Calculated properties

PbCl2-type ThS2 by vdW-DF-cx → lattice parameter a 7.217 Å, b lattice parameter 4.234 Å, c lattice constant 8.596 Å [experiment: a = 7.263, b = 4.267, c = 8.617 Å (diffraction, on the paper's own axes)]